Computed values

## LaLiCdAs2 in P3m1, +0.75% biaxial strain parallel to (0001)
DSH results
calculated minimum direct band gap: 1.583 eV

## Mo5Ge3 in I4/mcm, under uniaxial strain of -2.25% in the [110] direction
r²SCAN results
volume per atom: 14.9 Å³/atom

## Cs2SiH6 in Fm-3m, under uniaxial strain of +2% in the [001] direction
HSE results
electron band mass: 0.43 m₀

## Ag2PdAu9 in C2/m
MACE-MPA-0 (machine-learned potential) results
arithmetic mean of the Voigt and Reuss shear moduli: 26.80 GPa
Young's modulus E in the Hill approximation: 75.09 GPa
Hill-averaged Poisson ratio: 0.401
aggregate compressional wave velocity V_P: 3.150 km s⁻¹
transverse wave speed c_T in a polycrystalline solid: 1.282 km s⁻¹
θ_D from elastic constants: 165.6 K

## Li7SbO6 in R3
PET-OMat-S+D3(BJ) (machine-learned potential) results
volume per atom: 9.1 Å³/atom
experiment: volume 9.05 Å³/atom (diffraction)

## In6N2P3As in P3m1
LAK results
remark: doubtful: it includes the strain energy of another functional's geometry
heat of formation: -0.18 eV atom⁻¹

## LaNi2AsN in Cmcm, [001], [010] shear strain component = +4.5%
LDA (VWN) results
calculated electronic band gap: 0.00 eV
experiment: unstrained LaNi2AsN (Cmcm): band gap 0 eV (metallic, no gap)

## Ti4GaC2Se in P-6m2
SG4 results
volume per atom: 13.2 Å³/atom

## CS2 in Pbcn
rVV10 results
remark: doubtful
electron band mass: 1.24 m₀

## Sr2CoAl2O6 in C2/m
r²SCAN results
remark: doubtful
m_h* (harmonic average over directions): 8.795 m₀

## C2H6S2 in P212121
r²SCAN+rVV10 results
electron band mass: 1.42 m₀

## C4H4I2 in P-1
DD-RSH-CAM results
calculated electronic band gap: 4.89 eV

## MgAu2F12 in P-4m2, P = 0.5 GPa
rev-vdW-DF2 results
volume per atom: 15.2 Å³/atom

## Sn3S2SeTe3 in R3
r²SCAN+D3(BJ) results
remark: doubtful: two programs disagree under rev-vdW-DF2
c-axis length: 19.08 Å

## GdNiO2 in P4/mmm, P = 12 GPa
PBEsol+DMFT results
largest long-lived d-shell local moment in the paramagnetic state: 0.672 μ_B
largest instantaneous d-shell magnetic moment: 1.072 μ_B
effective mass enhancement: 6.996

## C6H4BCl3N2Se in C2/m, P = 4.5 GPa
HSE06+D3(BJ) results
volume per atom: 11.6 Å³/atom
experiment: C6H4BCl3N2Se (C2/m) at ambient pressure: volume 14.43 Å³/atom (296 K, diffraction)